{"formula": "orthorhombic InS", "sg": "Pnnm", "xc": "r²SCAN", "electronic permittivity by r2SCAN": 8.40}
{"formula": "Ga3NaP4Sn(11-20) surface", "sg": "P3m1", "xc": "r2SCAN+rVV10", "work function [eV]": 4.64}
{"formula": "As3BiO6", "sg": "P213", "xc": "HSE", "net moment [μB/atom]": 0.00}
{"formula": "As4Ru", "sg": "C2/c", "case": "wavelength: 980, thickness: 1000, diameter: 20, bias: 1, gap: HSE06, bands: hse06, shift: -0.28", "xc": "AMSET (on HSE06's bands)", "remark": "with an input set by hand", "mobility of electrons in the photodiode [cm²/(V s)]": 473.5, "mobility of holes in the photodiode [cm²/(V s)]": 593.5}
{"formula": "N2NiW", "sg": "P63/mmc", "xc": "r²SCAN", "shear modulus [GPa]": 161, "Young's modulus [GPa]": 408}
{"formula": "γ-CuI", "sg": "F-43m", "lab value": "bulk modulus 36.6 GPa (powder, high-pressure neutron diffraction)", "xc": "r²SCAN", "bulk modulus [GPa]": 44}
{"formula": "Au2CuTaTe4", "sg": "P42/n", "xc": "r²SCAN", "energy of formation [eV/atom]": -0.14}
{"formula": "CsCu2Se2", "sg": "I4/mmm", "xc": "r²SCAN", "width of the clear window above the lowest plasmon [eV]": 0.55, "width of the hyperbolic range of photon energy [eV]": 0.50, "chroma C*": 18, "lightness L*": 53, "redness a*": -8, "yellowness b*": 16}
{"formula": "KCaBrCl4", "sg": "Pna21", "xc": "HSEsol", "energy of formation [eV/atom]": -1.71}
{"formula": "As2Fe2Ra", "sg": "I4/mmm", "xc": "r²SCAN", "volume [Å³/atom]": 22.5}
{"formula": "PtTe", "sg": "R-3m", "case": "(0001) surface", "xc": "r²SCAN", "surface energy [J/m2]": 0.13}
{"formula": "FeO16SbTi6", "sg": "C2/m", "xc": "r²SCAN", "energy of formation [eV/atom]": -2.88}